Simulation summary

compound  space group  case  functional  remark  result  observed
In3SnO6  R-3  -  DFT-r2SCAN  -  bulk modulus 152 GPa  -
Mg2AsI6Br(101)  P-1, No. 2  -  DFT-r2SCAN  -  surface energy 0.1 J/m²  -
Mn2HF3  P-3m1, No. 164  -  r2SCAN+U  -  calculated least direct gap 3.55 eV  -
Mg2As2Te2S3  P-3m1, No. 164  -  r2SCAN+rVV10  -  density 4.56 g/cm³; energy above competing phases 63 meV/atom; cohesive energy 3.40 eV/atom  -
HfRe2B  Cmcm, No. 63  -  DFT-r2SCAN  -  formation energy -0.5 eV per atom  -
IrSbTe  P213, No. 198  -  DFT-r2SCAN  -  shear modulus 89 GPa; Young's modulus 218 GPa  -
Rb6MnInO6  P-1, No. 2  -  r2SCAN+U  -  largest atomic moment 3.14 μB; magnetisation 0.00 T; lead of parallel spins over the best other order -32 meV per magnetic atom  -
titania (TiO2)  Pbcn, No. 60  -  DFT-HSE06  without LO-TO splitting  highest zone-center phonon frequency 833 cm⁻¹  TiO2 (rutile, P42/mnm): highest zone-centre phonon 826 cm⁻¹ (Raman-active B2g mode)
Al6N5  P3m1, No. 156  -  DFT-r2SCAN  -  net magnetic moment 0.0 μB per atom  -
ordered Ge1.5Si0.5Te3  P1, No. 1  -  AMSET without the carriers' screening of phonons (r2SCAN's bands fitted to HSE06's, with spin-orbit coupling)  -  share of polar phonons in the pure crystal's scattering of electrons at 600 K 87 %; ratio of the best axis's peak power factor with electrons at 600 K by AMSET to the worst axis's at that doping 2.7; peak power factor with electrons at 600 K by AMSET along the best axis 9.4 μW/(cm K²); conductivity with 10¹⁹ electrons per cm³ at 600 K by AMSET 8 S/cm; mobility with 10¹⁹ electrons per cm³ at 600 K by AMSET 5 cm²/(V s)  -
LaYCS(11-20)  R3m, No. 160  -  DFT-r2SCAN  -  surface energy 1.3 J/m²  -
BeNH  Pmn21  -  DFT-HSE06  -  calculated least direct gap 5.24 eV  -
B6TeO12  R-3  -  DFT-r2SCAN  -  density 2.38 g/cm³; energy above competing phases 58 meV/atom; cohesive energy 6.01 eV/atom  -
RbBaYWO6  F-43m  -  DFT-r2SCAN  -  net magnetic moment 0.0 μB per atom  -
orthorhombic GeS  Pnma  (100) surface  r2SCAN+D4  -  ionization potential 5.0 eV  GeS (orthorhombic (GeS-type, Pnma)): ionisation energy 5.7 eV (photoemission)
Li2Pd  P6/mmm  -  DFT-r2SCAN  -  formation energy -0.3 eV per atom  -
Mg2SiSe4  I-4, No. 82  -  r2SCAN+rVV10  -  shear modulus 19 GPa; Young's modulus 48 GPa  -
orthorhombic AIS  -  -  DFT-HSE06  -  calculated band gap 1.6 eV  band gap 1.98 eV (300 K, polarized electroreflectance)
LiTaO3  Pnna  -  DFT-r2SCAN  -  volume 11 Å³ per atom  LiTaO3 (R3c): volume 10.57 Å³/atom (293 K, diffraction)
CdZnS2  P3m1  temperature: 300  Boltzmann equation in PET-MAD, on a structure that the potential relaxed and DFT didn't  -  share of the lattice thermal conductivity that is tunnelling between modes at 300 K by the Boltzmann equation in a learned potential 2.56 %; share of the heat-carrying phonons' scattering that is by four-phonon collisions at 300 K by the Boltzmann equation in a learned potential 20.3 %; free path beyond which half of the heat is carried at 300 K by the Boltzmann equation in a learned potential 77.4 nm; lattice thermal conductivity along a at 300 K by the Boltzmann equation in a learned potential 6.53 W/(m K); lattice thermal conductivity along b at 300 K by the Boltzmann equation in a learned potential 6.53 W/(m K); lattice thermal conductivity along c at 300 K by the Boltzmann equation in a learned potential 5.55 W/(m K)  -
BaZn2Se3  Pmn21  wavelength: 355, thickness: 2000, diameter: 80, bias: 5, gap: HSE06, bands: semilocal, shift: 0.9  AMSET (on r2SCAN's bands)  with an input set by hand  mobility of electrons in the photodiode 82.6 cm²/(V s); mobility of holes in the photodiode 5.7 cm²/(V s)  -
CuAlTe2  I-42d  -  DFT-r2SCAN  -  volume 27 Å³ per atom  -
TiPtSi  F-43m  (110) surface  r2SCAN+rVV10  -  surface energy 2.5 J/m²  -
Os2HfSi  Fm-3m, No. 225  temperature: 900, bands: hse06, carriers: holes, doping: 19  perturbation theory (r2SCAN)  -  electronic permittivity, as AMSET was given it 21.0  -
YSnSi  Cmcm  spin-orbit: if heavy  Ziman's formula (on r2SCAN's electron-phonon coupling, with PBEsol's spin-orbit correction)  -  rise of the phonon-limited resistivity with temperature at 300 K in r2SCAN, with any correction for spin-orbit coupling 0.360 % per K  -
Cs2RbGaOS2  P21/c, No. 14  -  DFT-r2SCAN  -  bulk modulus 20 GPa  -
RbAuAl2Te4  C2/c  -  DFT-HSE06  -  calculated least direct gap 2.55 eV  -
Zn2SnSeSCl4  Pmm2  -  an independent-particle absorption spectrum (r2SCAN+rVV10, shifted to HSE06's gap)  -  calculated height of the onset of absorption above the band gap 0.58 eV; birefringence at 589 nm 0.030; refractive index at 589 nm 2.13  -
LaSn6Ru3IrTe6  R-3, No. 148  temperature: 300  DFT-r2SCAN  -  lattice thermal conductivity in its best direction at 300 K by the Boltzmann equation in r2SCAN 0.67 W/(m K); mean lattice thermal conductivity with one isotope of each element at 300 K by the Boltzmann equation in r2SCAN 0.65 W/(m K); share of the heat-carrying phonons' scattering that is by four-phonon collisions at 300 K by the Boltzmann equation in r2SCAN 21.6 %; free path beyond which half of the heat is carried at 300 K by the Boltzmann equation in r2SCAN 2.1 nm; lattice thermal conductivity along a at 300 K by the Boltzmann equation in r2SCAN 0.62 W/(m K); lattice thermal conductivity along b at 300 K by the Boltzmann equation in r2SCAN 0.62 W/(m K)  -
hydroxymagnesium bromide (Mg(OH)Br)  P-3m1, No. 164  -  r2SCAN+rVV10  -  volume 14 Å³ per atom  -
indium monotelluride (InTe)  Pnnm, No. 58  -  DFT-r2SCAN  -  density 6.05 g/cm³; energy above competing phases 68 meV/atom  InTe (tetragonal, I4/mcm): density 6.29 g/cm³
ZnGa2GeN4  I-42m  -  DFT-r2SCAN  -  density 6.07 g/cm³; energy above competing phases 6 meV/atom; cohesive energy 4.23 eV/atom  -